Simulation summary

Sr4LaMn5O15 (C2/m, #12) was studied in r²SCAN+U, where its average volume per atom equals 11.2 Å^3/atom. Within r²SCAN+U, Ca6La2Mn7CrO24 (P-1, #2) is found to have an average volume per atom of 10.8 Å^3/atom. Within r2SCAN, Sr8RhGa2 (C2/m, #12) is found to have an average volume per atom of 36.5 Å^3/atom. Mg3Au4Ga (P4/mmm, #123) was studied in r2SCAN, where its average volume per atom equals 17.2 Å^3/atom. Ba4CaAg (C2/c, #15) was studied in r2SCAN, where its average volume per atom equals 53.0 Å^3/atom. LaSc2NiIr2Sn3 (Amm2, #38) was studied in r2SCAN, where its average volume per atom equals 19.9 Å^3/atom. Within r2SCAN, Lu4O4Se3 (Amm2, #38) is found to have an average volume per atom of 17.0 Å^3/atom. Within r2SCAN, FeCoPd2 (P4/mmm, #123) is found to have an average volume per atom of 13.4 Å^3/atom. Within r²SCAN+rVV10, Sn3GeSe4 (Pmn21) is found to have an average volume per atom of 26.4 Å^3/atom. Within r2SCAN, Hf3WFe8 (R3m, #160) is found to have an average volume per atom of 14.0 Å^3/atom. Within r²SCAN+rVV10, AgAu2InTe4 (I-42m, #121) is found to have an average volume per atom of 31.2 Å^3/atom. Within r2SCAN, MgCr4S8 (R3m) is found to have an average volume per atom of 18.3 Å^3/atom. Within r²SCAN+rVV10, La8InBi5 (I-4, #82) is found to have an average volume per atom of 34.1 Å^3/atom. As measured, Zn4Si2O7(OH)2·H2O (Imm2) has a volume of 11.46 Å³/atom (70 K, diffraction). Within r2SCAN, hemimorphite (Zn4Si2O7(OH)2·H2O) is found to have an average volume per atom of 11.5 Å^3/atom. NbAuBi (I4/mmm, #139) was studied in r2SCAN, where its average volume per atom equals 21.9 Å^3/atom. Within r2SCAN, Ti2Al6Si (C2/m, #12) is found to have an average volume per atom of 15.5 Å^3/atom.